Compound  Space group  Case  expt.  Functional  Remark  Result
CdAl4As4S  R3m  -  -  HSE  -  enthalpy of formation -0.7 eV/atom
Nd3CuGe3  C2/m  -  -  r²SCAN  -  crystallographic density D_x 7.38 g/cm3; energy relative to competing phases 41 meV/atom; DOS(E_F) 0.29 per eV per atom
ordered Sr0.75Ca0.25O  Pm-3m  (100) facet  -  r²SCAN  with the NH3 split  energy change upon NH3 adsorption on a metal or metalloid ion -0.61 eV
Ta2GaN  P63/mmc  dilute limit of Al doping  -  r²SCAN  -  ΔH_sol(Al on N site) 5.07 eV; heat of solution of aluminum on the nitrogen sublattice at the solubility limit 6.16 eV; ΔV per Al-for-N substitution 13.6 Å3
Ag2ZnIn2S5  C2221  elements: metals  -  r²SCAN  -  lowest antisite pair formation energy 0.16 eV
HfCuGe  Pnma  -  -  r²SCAN  -  volume per atom 16 Å³ per atom
Cu19Sn16  P1  (01-1) facet  -  BEEF-vdW, on RPBE's structures  -  H adsorption energy (BEEF-vdW) 0.07 eV
SrGa2O(BO3)2  R-3c  -  SrGa2O(BO3)2 (Cmcm): volume 11.67 Å³/atom (diffraction)  HSE  -  volume per atom 15 Å³ per atom
HfSnSe  P4/nmm  -  -  r²SCAN  -  crystallographic density D_x 9.60 g/cm3; energy relative to competing phases 129 meV/atom; energy of cohesion 4.83 eV/atom; DOS(E_F) 0.17 per eV per atom
V4CrRu  P3m1  -  -  r²SCAN  -  magnetic moment 0.0 Bohr magnetons per atom
ZrTiSb  I4/mmm  (114) facet  -  r²SCAN  -  specific surface energy 1.4 J/m^2
YBO3  Pnma  element: O  -  r²SCAN  -  mean screening shift of the O 1s core level 2.52 eV
ordered V3Ge0.5Si0.5  Pm-3  (111) facet  -  r²SCAN  -  specific surface energy 2.5 J/m^2
CaAl2S4  P-3m1  -  CaAl2S4 (Fddd): band gap 4.63 eV (single crystal, 300 K, optical energy gap)  HSE  -  computed E_gap 2.7 eV
spinel MgSc2Se4  Fd-3m  -  -  r2SCAN+rVV10  -  volume per atom 25 Å³ per atom
Ba4InO  Cmcm  (010) surface  -  r2SCAN+rVV10  -  vacuum work function 2.3 eV